Computed values

compound; space group; case; experiment; method; remark; calculated lowest direct bandgap [eV]
zircon-type LuO4V; I41/amd; -; band gap = 3.79 eV (normal-incidence reflectance maximum); HSE06+D3; -; 4.61
wurtzite MgTe; -; r2SCAN+rVV10 optimized structure; band gap = 3.49 eV (β, wurtzite, direct); DD-r2SCANH with spin-orbit coupling; -; 3.91
AgCs2S4V; Fddd; r2SCAN+rVV10 optimized structure; -; G₀W₀@PBE; -; 3.06
CsPbI2Br; Pnma; on the r2SCAN+rVV10 structure; -; PBEsol-1/2; -; 3.14
PtSe2; P-3m1; -; -; r2SCANh; -; 1.39
cotunnite (Cl2Pb); -; -; band gap = 4.88 eV (orthorhombic, 298 K); r2SCAN, corrected for spin-orbit coupling; -; 3.71
Ga5O12Y3; Ia-3d; structure from r2SCAN relaxation; band gap = 6.6 eV (garnet, 298 K); LC-ωPBE; -; 10.82
weissbergite (TlSbS2); P-1; -; smallest direct gap = 1.69 eV (300 K, reflectivity); B3LYP; it relaxed far from the starting structure; 2.80
calcite CCaO3; R-3c; -; -; vdW-DF3-opt2; -; 5.14
chalcopyrite CdP2Sn; -; r2SCAN+rVV10 optimized structure; band gap = 1.14 eV; CAM-B3LYP; -; 3.50
tetragonal FeTe; P4/nmm; -; -; HSEsol; -; 1.59
Sr-åkermanite (MgO7Si2Sr2); P-421m; structure from r2SCAN relaxation; -; HISS; -; 7.56
N8Si5Sr2; Pmn21; -; optical gap = 4.4 eV (approximate, reflection spectrum); HSEsol; -; 4.49
FHg; I4/mmm; -; -; B3LYP; -; 4.07
rutile SnO2; P42/mnm; on the r2SCAN structure; band gap = 3.5 eV (rutile); HISS; -; 4.02
paratellurite (O2Te); -; -; smallest direct gap = 3.79 eV (alpha-O2Te (paratellurite), powder, diffuse reflectance spectroscopy); HSE06+D3; -; 4.31
LiCrGe2O6; P21/c; -; -; HSE; -; 4.76
Cd4P2I3; Pbca; on the r2SCAN+rVV10 structure; -; G₀W₀@HSE06; -; 2.67
B6Ba; Pm-3m; structure from r2SCAN relaxation; -; HISS; -; 0.55
Ba2ClCsS4Sn; P21/c; r2SCAN+rVV10 optimized structure; -; G₀W₀@HSE06; -; 4.70
AsNb2Rb3Se11; Cc; -; -; r²SCAN; -; 1.54
huanzalaite (MgO4W); -; structure from r2SCAN relaxation; band gap = 4.95 eV (77 K, excitation threshold of thermally stimulated luminescence); B3LYP; -; 5.24
C6Cr23; Fm-3m; -; -; r2SCAN0; -; 0.57
defect chalcopyrite Ga2HgSe4; I-4; -; smallest direct gap = 1.95 eV (thiogallate, 300 K, optical); r2SCAN+rVV10; -; 1.41
w-AlN; -; structure from r2SCAN relaxation; band gap = 6.0 eV (direct); B3LYP; -; 6.22
CdGe2Na2S6; Cc; structure from r2SCAN relaxation; -; CAM-B3LYP; -; 6.14
columbite CoNb2O6; -; -; -; B3LYP; -; 4.04
GdAlO3 perovskite; Pnma; -; optical gap = 7.08 eV (host exciton energy); HSE; -; 6.92
cubic Mg2Sn; -; -; smallest direct gap = 1.2 eV; r2SCAN0; -; 3.00
B1 NY; -; -; smallest direct gap = 1.45 eV (powder, optical absorption edge); r2SCANh; -; 1.56
B3NO10Pb3; Pnma; structure from r2SCAN relaxation; -; DD-RSH-CAM with spin-orbit coupling; -; 5.72
BBr3O7Pb7; C2/c; -; -; GGA-PBEsol; -; 1.75